{"formula": "CaRuB2", "sg": "Pnma, no. 62", "xc": "r²SCAN", "cell volume per atom [A^3/atom]": 12.4}
{"formula": "RbKPd", "sg": "F-43m, no. 216", "case": "start: r²SCAN", "xc": "GW (G0W0@r²SCAN)", "computed energy gap [eV]": 1.58}
{"formula": "CsPdSn4", "sg": "I4/mcm, no. 140", "xc": "r²SCAN", "K0 [GPa]": 23}
{"formula": "Zr2TaNbB4", "sg": "Pmm2", "xc": "r²SCAN", "net magnetic moment μ [μB per atom]": 0.00}
{"formula": "Mn3Sb2As", "sg": "P6_3/mmc, no. 194", "xc": "r²SCAN", "density ρ [g/cm³]": 6.60, "ΔE vs. competing phases [meV per atom]": 34, "atomization energy per atom [eV/atom]": 3.21, "D(EF) [per eV per atom]": 0.44}
{"formula": "MnThNb2O8", "sg": "C2", "xc": "r²SCAN+U", "net magnetic moment μ [μB per atom]": 0.00}
{"formula": "BaAuSeF", "sg": "Cmme, no. 67", "xc": "HSE06", "ΔHf [eV/atom]": -2.16}
{"formula": "ZrNi4Al8", "sg": "I4/mmm, no. 139", "xc": "r²SCAN", "density ρ [g/cm³]": 4.96, "ΔE vs. competing phases [meV per atom]": 161, "atomization energy per atom [eV/atom]": 4.55, "D(EF) [per eV per atom]": 0.25}
{"formula": "NiO2", "sg": "Pnnm", "xc": "r²SCAN", "cell volume per atom [A^3/atom]": 9.2}
{"formula": "LiF", "case": "ion: Li, by: vacancy, directions: 1", "xc": "a learned potential (on structures that it relaxed and DFT didn't)", "Em(V_Li) along the lowest-barrier path (MLIP) [eV]": 0.69}
{"formula": "NaAcSe2", "sg": "R-3m, no. 166", "xc": "r²SCAN+rVV10", "ΔHf [eV/atom]": -2.00}
{"formula": "KCa2(HPO4)(H2PO4)3·2H2O", "sg": "P1, no. 1", "xc": "r²SCAN", "computed energy gap [eV]": 6.06}
{"formula": "RbInTe2", "sg": "I4/mcm, no. 140", "xc": "HSE06", "computed Eg (direct) [eV]": 2.19}
{"formula": "CuS2", "sg": "P-42_1m, no. 113", "xc": "PBE", "computed energy gap [eV]": 0.00, "experimental value": "CuS2 (Pa-3): band gap 0 eV (a metal, no gap)"}
{"formula": "LiVI3", "sg": "R3c, no. 161", "xc": "r²SCAN", "ΔHf [eV/atom]": -1.00}
{"formula": "half-Heusler HoPtSb", "xc": "PBE", "remark": "4f moments left out", "net magnetic moment μ [μB per atom]": 0.00}
{"formula": "Lu2CuPS2", "sg": "C2/m, no. 12", "xc": "r²SCAN", "ΔHf [eV/atom]": -1.72}
{"formula": "Pb(OH)2", "sg": "P21", "xc": "r²SCAN+rVV10", "density ρ [g/cm³]": 6.78, "atomization energy per atom [eV/atom]": 3.81, "experimental value": "Pb(OH)2 (phase not stated): density 5.69 g/cm³"}
{"formula": "HfNF", "sg": "I4/mmm", "xc": "r²SCAN", "density ρ [g/cm³]": 7.70, "atomization energy per atom [eV/atom]": 6.77}
{"formula": "WSe3Br6", "sg": "P-1, no. 2", "xc": "r²SCAN+rVV10", "ΔHf [eV/atom]": -0.36}
{"formula": "MgFe2O4", "sg": "R3m, no. 160", "case": "element: Fe", "xc": "r²SCAN, contact part", "contact contribution to the magnetic hyperfine field at the Fe site [T]": 27.7}
{"formula": "Mn2GeS4", "sg": "Pnma", "xc": "r²SCAN+rVV10", "cell volume per atom [A^3/atom]": 19.9, "experimental value": "volume 20.55 Å³/atom (diffraction)"}
{"formula": "cubic perovskite CsCaCl3", "xc": "r²SCAN+rVV10", "ΔHf [eV/atom]": -2.69}
{"formula": "LiZnN", "sg": "F-43m, no. 216", "xc": "the Wannier-Mott model (on r²SCAN's masses and permittivity)", "remark": "by the Wannier-Mott model", "computed electron–hole binding energy counted in the optical gap E_opt [eV]": 0.03}
{"formula": "HgAu2Se2", "sg": "P41212", "xc": "r²SCAN+rVV10", "remark": "the crystal is unstable", "−ΔE_rxn for O2 uptake [eV per molecule]": 2.56}
{"formula": "Cs2OsO4", "sg": "P-62m, no. 189", "xc": "r²SCAN", "maximum atomic magnetic moment μ_max [μ_B]": 0.62, "μ_0M_s [T]": 0.00, "E(lowest non-FM order) − E(FM) [meV per magnetic atom]": -188}
{"formula": "LaCo2Zn2", "sg": "I4/mmm", "xc": "PBE", "cell volume per atom [A^3/atom]": 17.3}
{"formula": "Na6CaSe4", "sg": "P6_3mc, no. 186", "xc": "r²SCAN+rVV10", "net magnetic moment μ [μB per atom]": 0.00}
{"formula": "ScNiAs", "sg": "P63mc", "xc": "r²SCAN", "density ρ [g/cm³]": 6.22, "ΔE vs. competing phases [meV per atom]": 34, "atomization energy per atom [eV/atom]": 4.91}
{"formula": "CdPa2O6", "sg": "I4_1/amd, no. 141", "xc": "r²SCAN", "rigidity modulus [GPa]": 22, "Young's modulus (Y) [GPa]": 62}
{"formula": "TiTcS2Br2", "sg": "P-1, no. 2", "xc": "r²SCAN+rVV10", "density ρ [g/cm³]": 4.71, "ΔE vs. competing phases [meV per atom]": 90, "atomization energy per atom [eV/atom]": 4.53}
{"formula": "NdMnSb2", "sg": "P4/nmm, no. 129", "xc": "r²SCAN", "remark": "4f moments left out; the magnetic order is undecided", "net magnetic moment μ [μB per atom]": 0.00}